Simulation summary

Within PBE+SOC, tetragonal ordered Sn₀.₇₅Si₀.₂₅ [P-4m2] (-1.5% (100) biaxial strain) is found to have a V/N of 32 Å^3/atom.
trigonal CaZn₅O₆ [P3m1] was studied in revPBE+D3(BJ), where its V/N equals 13 Å^3/atom.
Within PET-OMAD-S+D3(BJ) (machine-learned potential), InGaZnO4 [R3m] (-1.5% biaxial strain in the (0001) plane) is found to have a V/N of 11 Å^3/atom.
Within PET-OMat-S (machine-learned potential), β-NiAl (+1.6% (111) biaxial strain) is found to have a V/N of 12 Å^3/atom. Experiment gives unstrained NiAl (Pm-3m) a volume of 11.96 Å³/atom (diffraction).
Within MACE-MPA-0+D3(BJ) (machine-learned potential), trigonal Hf₂ZrS₅Se [P3m1] is found to have a V/N of 22 Å^3/atom.
cubic HAuO₂ [Pa-3] was studied in DFT-PBEsol, where its V/N equals 9 Å^3/atom.
Within DFT (r2SCAN), rhombohedral NiAgCu₄Al₂ [R3m] (+1.6% [11-20] uniaxial strain) is found to have a V/N of 13 Å^3/atom.
monoclinic CoFeTiO₅ [Cm] was studied in DFT-PBEsol, where its V/N equals 10 Å^3/atom.
Within DFT (r2SCAN), tetragonal Cu₂ZnZrSe₄ [I-42m] is found to have a V/N of 23 Å^3/atom.
monoclinic PdNi₃Ge₂Si₂ [Pm] was studied in DFT-PBE, where its V/N equals 14 Å^3/atom.
AuCo4In3 [P-6m2] (at 5 GPa) was studied in DFT-PBEsol, where its V/N equals 16 Å^3/atom.
Within DFT (r2SCAN), cubic ordered Zr₀.₅Ti₀.₅O₂ [F-43m] is found to have a V/N of 27 Å^3/atom.
orthorhombic MnFeCoPt [Pmm2] was studied in DFT-PBEsol, where its V/N equals 12 Å^3/atom.
Within PBE+U, orthorhombic Gd₂GeAs₂ [Ibam] is found to have a V/N of 27 Å^3/atom.
Within DFT-PBEsol, tetragonal Sr₂NiCoO₆ [P4/mmm] (-2.4% (100) biaxial strain) is found to have a V/N of 11 Å^3/atom.
osbornite (TiN) (+1.6% [111] uniaxial strain) was studied in DFT (LDA), where its V/N equals 9 Å^3/atom. Experiment gives unstrained TiN (Fm-3m) a volume of 9.49 Å³/atom (diffraction).
orthorhombic Ni₆In₂BiSb [Pmm2] (-1% (100) biaxial strain) was studied in DFT (r2SCAN), where its V/N equals 16 Å^3/atom.
Within rev-vdW-DF2, Mn2Ge2Se3Te [Pm] is found to have a V/N of 22 Å^3/atom.
orthorhombic ordered Sn₀.₇₅Ge₀.₂₅O₂ [Cmmm] (-1% [001] uniaxial strain) was studied in rigid-ion Morse (force field), where its V/N equals 11 Å^3/atom.
Within DFT-PBE, Pb3GeS2Te2 [P4/mmm] is found to have a V/N of 30 Å^3/atom.
hexagonal TiSiC₂ [P6₃mc] (+1.5% [0001] uniaxial strain) was studied in DFT-PBE, where its V/N equals 12 Å^3/atom.
MnZn4S5 [P3m1] (-0.8% biaxial strain in the (11-20) plane) was studied in MACE-MPA-0+D3(BJ) (machine-learned potential), where its V/N equals 20 Å^3/atom.
Within PET-OMat-S (machine-learned potential), Ruddlesden-Popper Sr2TiO4 [I4/mmm] (at 4 GPa) is found to have a V/N of 14 Å^3/atom. When Sr2TiO4 (I4/mmm) at ambient pressure is measured, the volume is 13.58 Å³/atom (diffraction).
trigonal InGaPAs [P3m1] (-1.6% (0001) biaxial strain) was studied in DFT (r2SCAN), where its V/N equals 24 Å^3/atom.